DFT results

* tetragonal CuAgZnTiS4 [#82]: HSE06 calculated smallest direct gap 2.022 eV, hole mass (harmonic mean over directions) 1.447 m_e
* orthorhombic BaPb3S4 [#65], +1.6% uniaxial strain along [010]: HSE06 calculated smallest direct gap 1.423 eV
* rock-salt magnesium selenide [#225], -4.5% uniaxial strain along [111], other dimensions held: DD-r²SCANH calculated smallest direct gap 4.349 eV [lab value: unstrained MgSe (zinc blende, F-43m): band gap = 4.05 eV (300 K)]
* CuBC4N4 [P-43m]: HSE06 calculated smallest direct gap 4.987 eV
* tetragonal MgCu2GeSe4 [#121]: PBEsol (remark: doubtful: the gap is so narrow that the bands may be crossed or inverted) calculated smallest direct gap 0.099 eV
* rhombohedral magnesium diiodide (MgI2) [#166]: HSE06+D3(BJ) calculated smallest direct gap 4.664 eV
* delta-gallium monoselenide, +1% uniaxial strain along [1-100]: HSE06+D3(BJ) calculated smallest direct gap 1.768 eV [lab value: GaSe (P63mc): band gap = 3.0 eV (film, 2 layers, 77 K, scanning tunnelling spectroscopy)]
* monoclinic ordered Hf0.25Zr0.5Ti0.25O2 [#6], +3% biaxial strain in the (001) plane: PBEsol calculated smallest direct gap 3.503 eV